Crystal, Space group, System, lab value, Functional, Remark, Atomic volume [A^3/atom]
Ca2VO3, Immm, -0.8% uniaxial strain along [010], -, PET-OMat-S (machine-learned potential), -, 12.8
LiNbO3-type MgO₃Ti, No. 161, -, MgO3Ti (R-3): volume = 10.26 Å³/atom (diffraction), SCAN, -, 10.1
Ag₃Li₂NaSb₂, No. 156, -, -, PBEsol, -, 20.3
ClNa, -, -, "volume = 21.99 Å³/atom (293 K, diffraction)", rSCAN, -, 21.5
Ba2SeTe, P4/mmm, -, -, revPBE0, -, 41.2
CaO₆Pd₂Ra, No. 156, -, -, MS1, -, 15.2
Cd₃Se₃TeZn, No. 8, +1.5% uniaxial strain along [100], -, MACE-MPA-0 (machine-learned potential), -, 30.2
Mg3MoP4, Pmn21, -1% uniaxial strain along [100], -, TM, -, 23.2
Heusler Co₂GaHf, -, -, -, HSE06, doubtful, 14.7
GeSi7, Pmm2, +1% uniaxial strain along [001], -, GAM, -, 20.4
C₂HfSc₂, No. 71, -, -, AM05, -, 14.9
ordered Al₀.₇₅In₀.₂₅P, No. 8, -, -, PET-OMAD-S (machine-learned potential), -, 21.6
NiAs-type CrSe, P63/mmc, -, volume = 17.97 Å³/atom (diffraction), MACE-MPA-0 (machine-learned potential), not the ground state, 19.1
ordered HgS₀.₈Se₀.₂, No. 139, -, -, PBEsol, -, 20.8
hawleyite (CdS), -, -, volume = 24.81 Å³/atom (diffraction), AFQMC, -, 24.9
Sc2InSb, R-3m, -, -, r²SCAN, -, 25.7